{"formula": "Al3 As2 N1", "sg": "Imm2", "xc": "DFT-HSE06", "mean atomic volume [Å^3/atom]": 17.7}
{"formula": "Bi2 Cs1 F7", "sg": "Cmmm", "case": "+1.5% strain along [001], no Poisson relaxation", "xc": "DFT-r2SCAN", "frequency of the lowest Γ-point optical mode (negative values denote imaginary frequencies) [cm-1]": -101.6}
{"formula": "ScAlO3", "sg": "Pm-3m", "experimental value": "ScAlO3 (orthorhombic perovskite, Pnma): bulk modulus = 232 GPa (298 K)", "xc": "DFT-PBEsol", "compression modulus [GPa]": 214}
{"formula": "K2 Li1 Na1 Se4 Zn2", "sg": "C222", "xc": "DFT-PBEsol", "remark": "doubtful", "mh* (harmonic average over directions) [m_e]": 0.848}
{"formula": "O2 Sr1 Zn1", "sg": "P3121", "xc": "SCAN+rVV10", "heat of formation [eV per atom]": -2.37}
{"formula": "Cs2ZnCl4", "sg": "I4/mmm", "xc": "DFT-HSE06", "theoretical smallest direct gap [eV]": 5.024}
{"formula": "Au1 Cd1 Ni1 Sr1", "sg": "R3m", "case": "+4.5% (11-20) biaxial strain", "xc": "DFT (LDA)", "remark": "doubtful", "strain energy [meV atom⁻¹]": 20.81}
{"formula": "Ba1 Cd1 O1 Se1", "sg": "P63mc", "xc": "DFT (LDA)", "compression modulus [GPa]": 57}
{"formula": "Al2 Bi1 Ga3 P4", "sg": "R3m", "xc": "DFT-HSE06", "theoretical electronic band gap [eV]": 0.00}
{"formula": "HgTe", "sg": "F-43m", "experimental value": "volume = 34.01 Å³/atom (diffraction)", "xc": "DFT-r2SCAN", "mean atomic volume [Å^3/atom]": 35.5}
{"formula": "Cu1 Rh1 Ta2", "sg": "P4/mmm", "xc": "PET-OMat-S (machine-learned potential)", "remark": "without LO-TO splitting", "top zone-centre optical mode [cm-1]": 194}
{"formula": "Bi1 In4 O12 Sb3", "sg": "Pm", "xc": "DFT-r2SCAN", "static relative permittivity": 23.9}
{"formula": "S5 Sn4", "sg": "I4/m", "case": "+2.4% biaxial (110) strain at constant perpendicular cell length", "xc": "DFT (LDA)", "electronic DOS in a window of about ±0.2 eV centered on the Fermi energy [states/eV per atom]": 0.463, "strain energy [meV atom⁻¹]": 10.90, "avg. in-plane stress (+ = tension) [GPa]": 2.855}
{"formula": "CrCoNi3", "sg": "Cm", "xc": "MEAM (force field)", "mean atomic volume [Å^3/atom]": 11.1}
{"formula": "CoNi7", "sg": "Fm-3m", "xc": "PET-OMat-S (machine-learned potential)", "mean atomic volume [Å^3/atom]": 10.8}
{"formula": "Ba1 Ca1 Si4", "sg": "I-4m2", "xc": "DFT (LDA)", "electronic DOS in a window of about ±0.2 eV centered on the Fermi energy [states/eV per atom]": 0.286}
{"formula": "Bi1 Cs1 Na2", "sg": "Fm-3m", "xc": "DFT-PBEsol", "mean atomic volume [Å^3/atom]": 33.5}
{"formula": "SrMg5P4", "sg": "P-3m1", "xc": "DFT-r2SCAN", "mean atomic volume [Å^3/atom]": 21.2}
{"formula": "Ag1 Au2 Sb2 Sn1", "sg": "P-4m2", "xc": "DFT-r2SCAN", "mean atomic volume [Å^3/atom]": 24.4}
{"formula": "LaYMo2N6", "sg": "Pm", "case": "-2.4% uniaxial strain along [001]", "xc": "M06-HF", "theoretical electronic band gap [eV]": 7.93}
{"formula": "Ag1 Al2 As1 Se2", "sg": "I-4m2", "xc": "BEEF-vdW", "compression modulus [GPa]": 53}
{"formula": "Ba1 F6 W1", "sg": "R-3m", "case": "using the BaPbF6 cell parameters", "xc": "DFT-r2SCAN", "⟨dNN⟩ [angstrom]": 2.050, "average nearest-neighbor distance at the 6-coordinate W site [angstrom]": 1.956}
{"formula": "Hg2 Mg1 Te5 Zn2", "sg": "Imm2", "xc": "r2SCAN+rVV10", "mh* (harmonic average over directions) [m_e]": 0.189}
{"formula": "Zr4Fe2Pd2Bi3Sb", "sg": "C2", "xc": "DFT-r2SCAN", "frequency of the lowest Γ-point optical mode (negative values denote imaginary frequencies) [cm-1]": 75.50}